{"formula": "InGa4N5", "sg": "R3m, No. 160", "case": "[11-20]–[1-100] shear strain: +3%", "xc": "PBE", "mean electron effective mass [electron masses]": 0.09}
{"formula": "tin(IV) bromide (SnBr4)", "sg": "P-43m, No. 215", "xc": "rev-vdW-DF2", "volume [Å³ per atom]": 36.5, "measured": "SnBr4 (P21/c): volume = 38.96 Å³/atom (diffraction)"}
{"formula": "InAuAl2P4", "sg": "Pmm2", "case": "-2.4% uniaxial strain along [010]", "xc": "PBEsol", "lattice constant a [Å]": 3.901, "lattice constant b [Å]": 7.429, "lattice constant c [Å]": 5.913, "density [g/cm³]": 4.745, "mean distance to the nearest neighbour [Å]": 2.378, "shortest distance from P to its first shell of neighbours [Å]": 2.341}
{"formula": "BaPdAgIn2", "sg": "I4mm, No. 107", "xc": "LAK", "density of states within about 0.2 eV of the Fermi level [states/eV per atom]": 0.539}
{"formula": "Na2PtH6", "sg": "Fm-3m", "case": "+3% biaxial strain in the (001) plane", "xc": "GW (G₀W₀@PBE)", "calculated smallest direct gap [eV]": 6.559}
{"formula": "Mg2CdZnO4", "sg": "P3m1, No. 156", "xc": "GW (G₀W₀@PBEsol)", "calculated band gap [eV]": 2.16}
{"formula": "Cr3AlN", "sg": "Pm-3m", "case": "on the lattice of Cr3GaN", "xc": "PBEsol", "density of states within about 0.2 eV of the Fermi level [states/eV per atom]": 1.069, "shear modulus (Hill average) [GPa]": 119.3, "Young's modulus (Hill average) [GPa]": 310.8, "elastic constant C11 [GPa]": 507.4, "elastic constant C12 [GPa]": 139.9, "elastic constant C44 [GPa]": 88.72}
{"formula": "HfZrV2Si4", "sg": "Pm", "xc": "PBEsol", "volume [Å³ per atom]": 14.9}
{"formula": "lithium arsenide (Li3As)", "sg": "Fm-3m, No. 225", "xc": "r²SCAN+D3(BJ)", "shear modulus (Hill average) [GPa]": 38.75, "Young's modulus (Hill average) [GPa]": 89.62, "elastic constant C11 [GPa]": 66.59, "elastic constant C12 [GPa]": 31.89, "elastic constant C44 [GPa]": 65.81}
{"formula": "NbH", "sg": "I4/mmm", "case": "-0.75% biaxial strain in the (001) plane", "xc": "PBEsol", "density of states within about 0.2 eV of the Fermi level [states/eV per atom]": 0.547, "mean Fermi velocity [10⁵ m/s]": 4.725, "energy relative to the unstrained cell [meV/atom]": 0.920, "mean in-plane stress, positive in tension [GPa]": -1.241}
{"formula": "W3MoS6Se2", "sg": "P3m1", "xc": "GFN1-xTB (tight binding)", "volume [Å³ per atom]": 17.5}
{"formula": "LiSr2InSb2", "sg": "Pmn21, No. 31", "xc": "PET-MAD-S 1.6 (machine-learned potential)", "bulk modulus [GPa]": 31}
{"formula": "ZnMn2Se4", "sg": "Fd-3m", "case": "+1.5% uniaxial strain along [001], other dimensions held", "xc": "SevenNet-l3i5 (machine-learned potential)", "energy relative to the unstrained cell [meV/atom]": 1.178, "uniaxial stress, positive in tension [GPa]": 1.140}
{"formula": "MgAgAs-type ErNiSb", "case": "ε_biax = -2.25% in the (001) plane, all other strains zero", "xc": "PBEsol", "mean distance to the nearest neighbour [Å]": 2.669, "shortest distance from Sb to its first shell of neighbours [Å]": 2.669, "longest distance from Sb to its first shell of neighbours [Å]": 2.669}
{"formula": "rhombohedral bismuth selenide", "sg": "R-3m, No. 166", "xc": "PBE+D3(BJ)", "shear modulus (Hill average) [GPa]": 24.14, "Young's modulus (Hill average) [GPa]": 60.04, "elastic constant C11 [GPa]": 86.97, "elastic constant C12 [GPa]": 23.60, "elastic constant C13 [GPa]": 25.06, "measured": "Bi2Se3 (rhombohedral, R-3m): Young's modulus = 58.6 GPa (298 K, 360 nm polycrystalline (001)-oriented film on sapphire, nanoindentation)"}
{"formula": "Cd2SeTe", "sg": "R3m, No. 160", "xc": "PBE", "shear modulus (Hill average) [GPa]": 13.73, "Young's modulus (Hill average) [GPa]": 36.82, "elastic constant C11 [GPa]": 60.47, "elastic constant C12 [GPa]": 29.00, "elastic constant C13 [GPa]": 25.88, "elastic constant C33 [GPa]": 64.71}